TbC3O6H3 (R3m): theory against experiment

Lattice constant c: calculated: DFT-PBEsol 3.945 Å | measured: 3.969 Å (powder X-ray diffraction)
Lattice constant a: calculated: DFT-PBEsol 10.39 Å | measured: 10.436 Å (powder X-ray diffraction)